2H-tungsten diselenide (P6_3/mmc), (0001) plane strained biaxially by +1.5%
functional: GFN1-xTB (tight binding)
average volume per atom: 19.3 Å^3/atom
expt.: unstrained WSe2 (P63/mmc): volume = 20.26 Å³/atom (diffraction)

orthorhombic BTO, ε_biax = +1% in the (001) plane, all other strains zero
functional: HSE03
theoretical minimum direct energy gap: 4.123 eV
expt.: unstrained BaTiO3 (tetragonal, P4mm): smallest direct gap = 3.05 eV (single crystal, 298 K, from k^2 extrapolation, optical absorption edge)

ErFeO3 (Pnma)
functional: PBE+U
a: 5.609 Å
b: 7.668 Å
c lattice constant: 5.279 Å
expt.: a = 5.582, b = 7.591, c = 5.263 Å (diffraction, on the paper's own axes)

orthorhombic PtNiSi2 (Pmn2_1), (100) plane strained biaxially by -0.8%
functional: GGA-PBE
a: 3.555 Å
b: 5.360 Å
c lattice constant: 5.789 Å
mass density: 9.332 g/cm3
avg. NN distance rNN: 2.362 Å
minimum distance from Ni to its nearest neighbors: 2.368 Å

orthorhombic Au3Pb (Pmmn)
functional: r²SCAN
DOS within ~0.2 eV of EF: 0.284 states/eV per atom

orthorhombic AlB3Sb2P2 (Pmm2)
functional: LDA
DOS within ~0.2 eV of EF: 0.184 states/eV per atom

tetragonal La2TiFeO6 (P4/mmm), at 5 GPa
functional: GGA-PBEsol
remark: doubtful
max. atomic spin moment ms: 1.323 μ_B

Ba2OS (R-3m), +2% biaxial strain in the (0001) plane
functional: GGA-PBEsol
remark: doubtful
static relative permittivity: 53.7

monoclinic GeSi5 (C2/m), -0.5% strain applied along the [001] axis
functional: GGA-PBEsol
a: 6.683 Å
b: 11.58 Å
c lattice constant: 6.342 Å
mass density: 2.883 g/cm3
avg. NN distance rNN: 2.356 Å
minimum distance from Ge to its nearest neighbors: 2.391 Å

cubic barium fluoride
functional: r²SCAN
lowest zone-center optical phonon frequency (negative if imaginary): 184.6 1/cm
orientationally averaged electronic relative permittivity εr,∞: 2.270
directionally averaged long-wavelength refractive index: 1.506
birefringence Δn (ne − no): 0.000
expt.: electronic permittivity = 2.16, refractive index = 1.45 (infrared window)

cubic ordered InSb0.75P0.25 (P-43m), +0.75% strain applied along the [110] axis
functional: LDA
mass density: 5.684 g/cm3
avg. NN distance rNN: 2.657 Å
minimum distance from Sb to its nearest neighbors: 2.776 Å
first-shell Sb bond distance (max.): 2.782 Å
average Poisson strain: -0.229 %

trigonal Ga3AlP3Sb (P3m1), (10-10) plane strained biaxially by -3%
functional: GGA-PBEsol
c lattice constant: 12.71 Å
mass density: 4.388 g/cm3
avg. NN distance rNN: 2.355 Å
minimum distance from Sb to its nearest neighbors: 2.529 Å
first-shell Sb bond distance (max.): 2.577 Å
out-of-plane strain ε⊥ for the (10-10) orientation: 2.159 %

LiNbO2 (P63/mmc)
functional: LDA
theoretical Eg: 1.65 eV

orthorhombic Ni3GeSi (Cmcm)
functional: PET-OMat-S (machine-learned potential)
G_VRH: 54.59 GPa
Young's modulus (Voigt–Reuss–Hill average): 147.1 GPa

Y6ScInN8 (P2/m), -0.5% biaxial strain in the (001) plane
functional: optB88-vdW
hole conductivity effective mass (directional harmonic mean): 0.455 m_e
strain energy per atom: 0.839 meV/atom
mean in-plane stress (negative in compression): -1.907 GPa

monoclinic VSnAs2Cl2 (P2/m), at 0.5 GPa
functional: r²SCAN+rVV10
magnetization M: 0.24 μB per atom

4H-germanium carbide, initial structure: P63mc, variant 2
functional: GGA-PBEsol
bulk modulus B0: 186 GPa

hexagonal CoAg (P6_3/mmc), without spin polarization
functional: SCAN
remark: doubtful: it includes the strain energy of another functional's geometry
total energy with respect to the ferromagnetically initialised solution: 894.1 meV per Co atom

Mo2SeTe3, sheet
functional: GGA-PBE
remark: doubtful
CBM depth below vacuum: 3.96 eV

monoclinic InGaAl2As2Sb2 (C2)
functional: SCAN
remark: doubtful: it includes the strain energy of another functional's geometry
ΔE vs. Fmm2 order: -0.499 meV/atom

tetragonal SmCo2Ge2 (I4/mmm), ε_biax = -2.4% in the (001) plane, all other strains zero
functional: GGA-PBEsol
avg. NN distance rNN: 2.431 Å
minimum distance from Co to its nearest neighbors: 2.283 Å
first-shell Co bond distance (max.): 2.283 Å

SrSnSe2Te, 2D form
functional: WC
theoretical Eg: 0.00 eV

t-selenium, at 1 GPa
functional: PBE+D3(BJ)
a: 3.965 Å
c lattice constant: 5.143 Å
mass density: 5.619 g/cm3
avg. NN distance rNN: 2.453 Å
d_min(Se–any atom): 2.453 Å
expt.: Se (gray, hexagonal, P3121) at ambient pressure: a = 4.364, c = 4.959 Å; Se (hexagonal (metallic), P3121) at ambient pressure: density = 4.79 g/cm³

trigonal ordered NbS0.5Se1.5 (P3m1)
functional: GFN1-xTB (tight binding)
DOS within ~0.2 eV of EF: 1.506 states/eV per atom

monoclinic WMoGeSi3 (Cm)
functional: GGA-PBEsol
formation energy from the elements: -0.41 eV/atom

PbSiGe2 (P3m1)
functional: GGA-PBE
DOS within ~0.2 eV of EF: 0.192 states/eV per atom

SrCaHfSnO6 (F-43m)
functional: GGA-PBEsol
average volume per atom: 13.4 Å^3/atom

Cu3Au-type Pt3Sn, at 4 GPa
functional: GGA-PBEsol
average volume per atom: 15.9 Å^3/atom
expt.: Pt3Sn (Pm-3m) at ambient pressure: volume = 16.00 Å³/atom (diffraction)

tetragonal KLaNb2O6 (P4/mmm)
functional: GGA-PBEsol
DOS within ~0.2 eV of EF: 0.277 states/eV per atom

trigonal ordered Cd0.5Mg0.5S (P3m1)
functional: GGA-PBE
lowest zone-center optical phonon frequency (negative if imaginary): 64.88 1/cm
orientationally averaged electronic relative permittivity εr,∞: 4.896
directionally averaged long-wavelength refractive index: 2.213

rock-salt titanium mononitride, ε_biax = +3% in the (001) plane, all other strains zero
functional: revPBE
theoretical Eg: 0.00 eV
expt.: unstrained TiN (rock-salt (B1), Fm-3m): band gap = 0 eV (a metal, no gap)

hexagonal TaNb2CN2 (P-6m2)
functional: GGA-PBE
DOS within ~0.2 eV of EF: 0.410 states/eV per atom